| formula | space group | theory | remark | calculated E_gap [eV] | experiment |
|---|---|---|---|---|---|
| CaTi2SnO6 | Amm2 | DD-r2SCANH with spin-orbit coupling | - | 3.32 | - |
| RhGdTe | Pnma | hybrid DFT (HSE06) | - | 0.00 | - |
| ZnK2O2 | Ibam | hybrid DFT (HSE06) | - | 3.62 | - |
| GaAlN2 | P3m1 | G0W0 with spin-orbit coupling | - | 4.68 | - |
| wurtzite AlN | P63mc | HSE06+D3 | - | 5.83 | band gap = 6.2 eV (2H, direct) |
| La2SiP | Cmcm | hybrid DFT (HSE06) | - | 0.00 | - |
| KZnP | P63/mmc | hybrid DFT (HSE06) | - | 1.67 | - |
| Ag2SnTe2Se | Cmc21 | hybrid DFT (HSE06) | - | 0.53 | - |
| Bi2Te | P-3m1 | HSE06+D3 | - | 0.00 | - |
| BiPbO2Cl | Cmcm | hybrid DFT (HSE06) | - | 3.08 | optical gap = 2.45 eV (at an unstated temperature, by diffuse reflectance, on a powder) |
| GaZnAgSe3 | Cm | DD-r2SCANH with spin-orbit coupling | - | 1.30 | - |
| TmSeO3Cl | Pnma | hybrid DFT (HSE06) | 4f levels left out | 5.93 | - |
| LiKP2O6 | C2/c | HSE06 with spin-orbit coupling | - | 7.31 | - |
| RbPO3 (rubidium metaphosphate) | P2_1/c | hybrid DFT (HSE06) | - | 7.15 | - |
| CoHoGe3 | I4mm | DFT (r2SCAN) | 4f levels left out | 0.00 | - |
| marcasite FeS2 | Pnnm | hybrid DFT (HSE06) | - | 2.22 | - |
| Sc2(CN2)3 (scandium carbodiimide) | R-3c | hybrid DFT (HSE06) | - | 4.65 | - |
| GeSeS | P2_1/c | r2SCANh | - | 2.88 | - |
| Ga3Sc5 | C2/m | DFT (r2SCAN) | - | 0.00 | - |
| Sn2Cd2Sb3P | C2 | hybrid DFT (HSE06) | - | 0.34 | - |
| In2MnF6 | Imma | hybrid DFT (HSE06) | - | 3.51 | - |
| defect chalcopyrite zinc aluminum selenide | - | hybrid DFT (HSE06) | - | 3.36 | band gap = 3.68 eV (single crystal, 10 K, direct, from A exciton series limit, E\|\|c, excitonic reflection spectra) |
| Y3VO6 | Cmc21 | DFT (r2SCAN) | - | 1.24 | - |
| Zr2BaO5 | Pnma | r2SCANh | - | 5.31 | - |
| Zn3PtBa | Imma | DFT (r2SCAN) | - | 0.00 | - |
| MgLiBN2 | I-4m2 | DD-r2SCANH | - | 5.25 | - |
| YSbO4 | P-1 | DD-r2SCANH with spin-orbit coupling | - | 5.45 | - |
| Au3NaO4 | Pm-3n | hybrid DFT (HSE06) | - | 0.00 | - |
| In4CdSb4Se | R3m | hybrid DFT (HSE06) | - | 0.32 | - |
| YVO8Se2 | Aem2 | HSE06+D3 | - | 2.71 | band gap = 2.7 eV (powder, UV-vis diffuse reflectance) |
| Sc9Ga3O2 | P-3m1 | DFT (r2SCAN) | - | 0.00 | - |
| Fe2Sr2LiN3 | C2/c | hybrid DFT (HSE06) | - | 1.45 | - |